DFT results

Formula	Symmetry	System	Method	Computed bandgap energy [eV]	measured
NbW₈	I4/mmm	under biaxial strain of -1.5% in the (001) plane	r2SCAN	0.00	-
TiSnSe4O12	P-1	-	HSE06	4.11	-
LiTlTiF₆	P312	-	rSCAN	4.04	-
Cu₂InAlSSe₃	P1	-	HSE06	1.69	-
ScHf₃C₂Te₂	P3̄m1	P3̄m1-ordered, unlike-pair fraction 17%	HSE06	0.00	-
ZrSiC₂	R3m	-	HSE06	0.33	-
FeSi2	Cmce	+3% biaxial strain in the (100) plane, other dimensions held	TASK	0.99	unstrained FeSi2 (β, Cmce): band gap 0.87 eV (pseudo-direct, approximate)
Ti₅Ga	Cmmm	at the lattice parameters of Ti₅Sn	SOGGA11	0.00	-
C₄OS₅	Pc	pressurized to 2 GPa	rVV10	1.37	-
SnTaMoS6	P3m1	at 1.5 GPa	M06-SX	0.00	-
RbCdSbCl6	P312	+1.2% biaxial strain in the (0001) plane	HSE06	4.29	-
Ag₂Li₂TiS₄	Cm	-	HSE06	2.65	-
W₂SnS₆	P3m1	under biaxial strain of -1% in the (0001) plane	HSE06+D3(BJ)	0.42	-
LaAu4Al3	P4/mmm	-	HSE06	0.00	-
K₂BaSnI₆	R3	pressurized to 1 GPa	r2SCAN	3.21	-
Sr2Mo2NO5	P4/mmm	-	r2SCAN	0.00	-
CaCuOTe	P4/nmm	-	PBEsol+D3(BJ)	0.00	-
Al₂STe₂	C2/m	-	rev-vdW-DF2	1.81	-
Sr₃CdO₄	Pm3̄m	-	HSE06	1.86	-
Rb₂SrSn₂Te₄	C2/m	-	PBEsol	0.63	-
Cs₂TeI₆	Fm3̄m	-	DD-r²SCANH	2.57	optical gap 1.52 eV (optical)
HgI	I4/mmm	pressurized to 0.5 GPa	GW (G0W0 from r²SCAN)	2.72	HgI (I4/mmm): band gap 2.37 eV (at 300 K, by optical absorption, on a single crystal)
Zr₂Ta₂NbNi	C2/m	-	r2SCAN	0.00	-
Y₂ZrCu₆	P6/mmm	-	HSE06	0.00	-